DFT results

[PET-OMat-S (machine-learned potential)] TiCo2PdSi5 (space group P3m1): elastic constant C44 = 60.30 GPa, Poisson's ratio (Hill average) = 0.361, longitudinal speed of sound in a polycrystal = 6.317 km/s, transverse speed of sound in a polycrystal = 2.950 km/s, elastic Debye temperature = 407.1 K
[PET-MAD-S 1.6 (machine-learned potential)] Ta6CuP2 (space group P-62m) (remark: doubtful: the cell is unstable against strain in DFT): elastic constant C44 = 103.9 GPa, Poisson's ratio (Hill average) = 0.299, longitudinal speed of sound in a polycrystal = 4.859 km/s, transverse speed of sound in a polycrystal = 2.601 km/s, elastic Debye temperature = 344.6 K
[MACE-MPA-0 (machine-learned potential)] Au2Se (space group P-3m1): elastic constant C44 = 37.68 GPa, Poisson's ratio (Hill average) = 0.400, longitudinal speed of sound in a polycrystal = 3.063 km/s, transverse speed of sound in a polycrystal = 1.252 km/s, elastic Debye temperature = 154.0 K
[SevenNet-l3i5 (machine-learned potential)] YGa2Sb (space group P4/mmm): elastic constant C44 = 13.75 GPa, Poisson's ratio (Hill average) = 0.401, longitudinal speed of sound in a polycrystal = 3.360 km/s, transverse speed of sound in a polycrystal = 1.368 km/s, elastic Debye temperature = 162.7 K
[PET-OMat-S (machine-learned potential)] PbZrO3 (space group R-3): elastic constant C44 = 8.90 GPa, Poisson's ratio (Hill average) = 0.269, longitudinal speed of sound in a polycrystal = 3.150 km/s, transverse speed of sound in a polycrystal = 1.770 km/s, elastic Debye temperature = 222.7 K
[MACE-MPA-0 (machine-learned potential)] WCo8 (space group I4/mmm): elastic constant C44 = 153.6 GPa, Poisson's ratio (Hill average) = 0.276, longitudinal speed of sound in a polycrystal = 5.890 km/s, transverse speed of sound in a polycrystal = 3.277 km/s, elastic Debye temperature = 485.1 K
[PET-OMat-S (machine-learned potential)] FeCu3Ni3 (space group R3m): elastic constant C44 = 58.49 GPa, Poisson's ratio (Hill average) = 0.320, longitudinal speed of sound in a polycrystal = 5.348 km/s, transverse speed of sound in a polycrystal = 2.754 km/s, elastic Debye temperature = 409.4 K
[PET-OMat-S+D3(BJ) (machine-learned potential)] BiAgSe2 (space group P-421m): elastic constant C44 = 17.34 GPa, Poisson's ratio (Hill average) = 0.312, longitudinal speed of sound in a polycrystal = 2.970 km/s, transverse speed of sound in a polycrystal = 1.552 km/s, elastic Debye temperature = 175.0 K; vs experimental value: BiAgSe2 (alloy, Fm-3m): longitudinal speed of sound 2.889 km/s (ultrasonic measurement), transverse speed of sound 1.459 km/s (ultrasonic measurement)